According to r²SCAN, Fe₃CoPd₁₂ (space group P4/mmm) has an atomic volume of 14 Å³ per atom.
According to r²SCAN, Sc₅Re₂C₇ (space group Cmmm) has an atomic volume of 12 Å³ per atom.
At the r²SCAN level, Ca₃Ta₄O₁₂F₂ (space group R-3m) shows an atomic volume of 13 Å³ per atom.
According to r²SCAN, Sr₁₂Au₆Al (space group Im-3) has an atomic volume of 36 Å³ per atom.
According to r²SCAN, ZrPo (space group P6₃/mmc) has an atomic volume of 26 Å³ per atom. Measurements on it find a volume of 24.30 Å³/atom (diffraction).
According to r²SCAN, Ce₂PbH₂ (space group I4/mmm) has an atomic volume of 20 Å³ per atom.
According to r²SCAN, CuRuTeO₆ (space group C2/c) has an atomic volume of 11 Å³ per atom.
According to r²SCAN, Ca₂CuGa₃Al₄ (space group P-4m2) has an atomic volume of 19 Å³ per atom.
At the r²SCAN level, Cu₁₅Al₄Si (space group P4/mmm) shows an atomic volume of 12 Å³ per atom.
At the r²SCAN level, LaAg2Zn5 (space group Immm) shows an atomic volume of 19 Å³ per atom.
At the r²SCAN level, Eu₂VSbO₇ (space group Ima2) shows an atomic volume of 13 Å³ per atom.
At the r²SCAN level, ScZrNiRu (space group F-43m) shows an atomic volume of 16 Å³ per atom.
According to r²SCAN, Sr6AuZn (space group I4/mmm) has an atomic volume of 41 Å³ per atom.
At the r²SCAN level, CuV₂S₄ (space group F-43m) shows an atomic volume of 17 Å³ per atom.
According to r²SCAN, ScCo₄Pd (space group F-43m) has an atomic volume of 13 Å³ per atom.
According to r²SCAN+U+rVV10, BeInVF₆ (space group P1) has an atomic volume of 15 Å³ per atom.
According to r²SCAN, Y5Al4 (space group C2/m) has an atomic volume of 26 Å³ per atom.
According to r²SCAN, HoIrF₇ (space group P2₁) has an atomic volume of 14 Å³ per atom.
At the r²SCAN level, K2Pd(OH)6 (space group R-3) shows an atomic volume of 10 Å³ per atom.
According to r²SCAN, ScMn₆Ga₂Ge₄ (space group P-6m2) has an atomic volume of 15 Å³ per atom.
According to r²SCAN, Na₅LaMo₄O₁₆ (space group I4₁/a) has an atomic volume of 15 Å³ per atom.
According to r²SCAN, LiUHfS₄ (space group Imma) has an atomic volume of 24 Å³ per atom.
According to r²SCAN+rVV10, Cs₃NaNp₃S₈ (space group R-3m) has an atomic volume of 31 Å³ per atom.
According to r²SCAN+rVV10, RbTmBr₄ (space group C2/c) has an atomic volume of 43 Å³ per atom.
At the r²SCAN level, La6Si2Bi (space group Immm) shows an atomic volume of 31 Å³ per atom.
At the r²SCAN level, NaH3As2O7 (space group C2/m) shows an atomic volume of 11 Å³ per atom.
According to r²SCAN, Y₂Co₁₄B (space group P4₂/mnm) has an atomic volume of 12 Å³ per atom.
According to r²SCAN, Ti₁₀MnSb₅ (space group I422) has an atomic volume of 18 Å³ per atom.
According to r²SCAN, Sc₃MnB₇ (space group Cmcm) has an atomic volume of 10 Å³ per atom.
At the r²SCAN+rVV10 level, Rb2OsBr4F2 (space group C2/m) shows an atomic volume of 28 Å³ per atom.
At the r²SCAN level, BeInF3 (space group Pnma) shows an atomic volume of 15 Å³ per atom.
At the r²SCAN level, AgIn₃ (space group Pm-3m) shows an atomic volume of 25 Å³ per atom.